Compound & Space group & Theory & Volume per atom [A^3/atom] & observed \\
\hline
CaCuSi$_2$ & P2$_1$/m & r²SCAN & 18 & - \\
Pd6SnSb & P4/mmm & r²SCAN & 16 & - \\
O3-LiMoO$_2$ & - & r2SCAN+rVV10 & 9 & - \\
KCaAs & P4/nmm & r2SCAN+rVV10 & 33 & - \\
marcasite-type MnSb2 & Pnnm & r²SCAN & 24 & - \\
Mn2Sn & C2/m & r²SCAN & 18 & Mn2Sn (P63/mmc): volume 15.48 Å³/atom (diffraction) \\
In$_3$AsO$_7$ & C222$_1$ & r²SCAN & 11 & - \\
Sr$_{14}$Sn$_3$As$_{12}$ & R3 & r2SCAN+rVV10 & 29 & - \\
LTT La$_2$NiO$_4$ & - & r2SCAN+U & 14 & volume 13.51 Å³/atom (diffraction) \\
YAu3Zn2 & P63/mmc & r²SCAN & 19 & - \\
BiScO$_4$ & Cmmm & r²SCAN & 13 & - \\
Ca$_3$AlO & Pm$\bar{3}$m & r²SCAN & 22 & - \\
DyRhSi & Pnma & r²SCAN & 18 & - \\
LiBa3Mg & Pmc21 & PBEsol & 45 & - \\
Mg$_5$HfPt$_6$ & Cmmm & r²SCAN & 16 & - \\
Lu2ZrO5 & C2/c & r²SCAN & 14 & - \\
Li$_3$UO$_4$ & I4/mmm & r2SCAN+U & 10 & - \\
Zr$_5$TiN$_6$ & C2/m & PBEsol & 11 & - \\
Pb4Sn11MoTe16 & I4/mmm & r2SCAN+rVV10 & 32 & - \\
Pd4Cu5Ge & P4/m & r²SCAN & 13 & - \\
Sc2Pd & Fd-3m & r2SCAN+rVV10 & 20 & - \\
LaUO$_4$ & Fddd & r²SCAN & 14 & - \\
TbCl2F & C2/c & rev-vdW-DF2 & 21 & - \\
Mg$_3$Rh$_4$As & I4/mmm & r²SCAN & 14 & - \\
ZnGaPS & R3m & HSE06+D3 & 20 & - \\
NdMn$_4$Al$_8$ & I4/mmm & r²SCAN & 16 & - \\
Li$_8$Mg$_{48}$Sc$_7$GaO$_{64}$ & I4/mmm & r²SCAN & 9 & - \\
Hg$_3$BeSe$_4$ & I$\bar{4}$2m & r2SCAN+rVV10 & 25 & - \\
Y$_4$NiRh$_3$ & Pm & r²SCAN & 21 & - \\
Zr$_4$PdCu$_3$ & Pmm2 & r²SCAN & 18 & - \\
Hf$_2$TaAlC$_2$ & P6$_3$/mmc & r²SCAN & 15 & - \\
Zn8Ge4Si4P15N & P1 & r2SCANh & 19 & - \\